At the hybrid DFT (HSE06) level, Al3Cu3MoNb (space group #25) shows a calculated energy band gap of 0.00 eV.
According to r2SCAN-L, C12H12N2Te2 (space group P-1) (at 4 GPa) has a calculated energy band gap of 1.18 eV.
At the HSE06+D3 level, C4H2N4S4 (space group C2/c) shows an average volume per atom of 15.1 A^3/atom. Experiment gives C4H2N4S4 (C2/c) a volume of 15.05 Å³/atom (291 K, diffraction).
According to SevenNet-0 (machine-learned potential), Ga2ZnY3 (space group #139) (under biaxial strain of -1.5% in the (001) plane) has an energy difference ΔE with respect to the unstrained lattice of 2.169 meV per atom and an average in-plane normal stress (+ tensile, − compressive) of -0.988 GPa.
According to HSE06+D3(BJ), VHf2S2Se4 (space group #164) has a formation energy from the elements of -1.39 eV atom⁻¹.
At the DFT-PBEsol level, AlLaF6 (space group #225) (ε_[110] = +1%, uniaxial) shows an energy difference ΔE with respect to the unstrained lattice of 0.256 meV per atom and an applied uniaxial stress (σ > 0 for tension) of 0.469 GPa.
At the PBEsol+DMFT level, Pt2MnTi (space group #123) (using the ZrMnPt2 cell parameters) shows a maximum long-time d-shell magnetic moment in the paramagnetic phase of 3.300 μ_B and a maximum instantaneous local moment of a d shell of 3.535 μ_B.
At the r2SCAN+rVV10 level, Bi3SbTe6 (space group #166) (P = 4 GPa) shows a ΔV/V0 of -8.906 %.
According to DFT (r2SCAN), AlZr2O (space group #194) (using the Ti2AlO cell parameters) has a single-crystal elastic constant C33 of 479.1 GPa, a single-crystal elastic constant C44 of 211.7 GPa, a Poisson's ratio (Voigt–Reuss–Hill average) of 0.331, a longitudinal acoustic velocity (polycrystalline average) of 8.268 km s⁻¹, a polycrystalline shear wave velocity of 4.160 km s⁻¹ and a Debye temperature from elastic wave velocities of 593.7 K.
According to MACE-MPA-0 (machine-learned potential), RhCs2Cl4IBr (space group #107) (remark: doubtful: it relaxed to a cell whose proportions differ from the given one's by over 8%) has a formation energy from the elements of -1.28 eV atom⁻¹.
At the rVV10 level, C4H6Cl10Si4 (space group #2) (P = 2 GPa) shows an average volume per atom of 16.4 A^3/atom. In experiments on C4H6Cl10Si4 (P-1) at ambient pressure, the volume is 18.94 Å³/atom (293 K, diffraction).
According to hybrid DFT (HSE06), Zn3Pb2STe4 (space group #160) (using the Cd2Zn3STe4 cell parameters) has a calculated energy band gap of 0.97 eV.
At the PET-OMat-S (machine-learned potential) level, Ru5Cr (space group #189) shows an incompressibility of 273 GPa.
At the hybrid DFT (HSE06) level, Cu3Mg2Si (space group #166) (remark: doubtful: it includes the strain energy of another functional's geometry) shows a formation energy from the elements of -0.21 eV atom⁻¹.
At the hybrid DFT (HSE06) level, NbZnLaPbO6 (space group #146) shows a calculated energy band gap of 4.32 eV.
At the DFT-PBEsol level, Al3Mo2 (space group #139) (under biaxial strain of +1.2% in the (001) plane) shows a calculated energy band gap of 0.00 eV.